First-principles data

ferrous chloride in C2/m, No. 12; PBE (remark: not the ground state); magnetic moment: 0.0 Bohr magnetons per atom; vs experimental value: FeCl2 (R-3m): saturation moment per atom = 1.467 μB (single crystal, in a saturating field, 4.2 K, saturation magnetisation above the metamagnetic transition)
Zr3VN in Cmcm, No. 63; optB88-vdW; magnetic moment: 0.4 Bohr magnetons per atom
FeCoPtNi in Pmmm, No. 47, -0.75% uniaxial deformation along [010]; RPBE; magnetic moment: 1.4 Bohr magnetons per atom; vs experimental value: unstrained Fe0.25Co0.25Ni0.25Pt0.25 (alloy, Fm-3m): saturation moment per atom = 1.464 μB (magnetization isotherm at 50 K)
K3NaCrCl6 in R-3m, No. 166, at 8 gigapascals; r²SCAN; magnetic moment: 0.4 Bohr magnetons per atom
Mn3NiAs in P4/mmm, No. 123; PBE (remark: not the ground state); magnetic moment: 2.2 Bohr magnetons per atom
Bi2RuFeO6 in C2/m, No. 12, at 1.5 gigapascals; LDA; magnetic moment: 0.4 Bohr magnetons per atom
Fe2PtNi in Pmmm, No. 47; LDA; magnetic moment: 1.6 Bohr magnetons per atom
Fe6SnPb2Si3 in P3m1; PBEsol; magnetic moment: 0.6 Bohr magnetons per atom
CaCrF4 in I4/mcm, No. 140, FM spin arrangement; PBEsol; magnetic moment: 0.7 Bohr magnetons per atom
MnCo2Pd in P4mm, +1% uniaxial strain along [110]; PBE; magnetic moment: 1.8 Bohr magnetons per atom
Cd2SbVO6 in Cmc21; PBE+U; magnetic moment: 0.0 Bohr magnetons per atom
HfTaTi2O8 in Pmmm; revTPSS; magnetic moment: 0.1 Bohr magnetons per atom
VPt2Se6, nanosheet; vdW-DF-cx; magnetic moment: 0.1 Bohr magnetons per atom
MnNiTe2 in R-3m, No. 166; PBEsol; magnetic moment: 0.8 Bohr magnetons per atom
spinel CdCr2S4 in Fd-3m, -0.5% biaxial strain in the (001) plane; PBE; magnetic moment: 0.9 Bohr magnetons per atom; vs experimental value: unstrained CdCr2S4 (spinel, Fd-3m): saturation moment per atom = 0.86 μB
GdPdAl3 in Cmmm, No. 65; PBE+U; magnetic moment: 0.0 Bohr magnetons per atom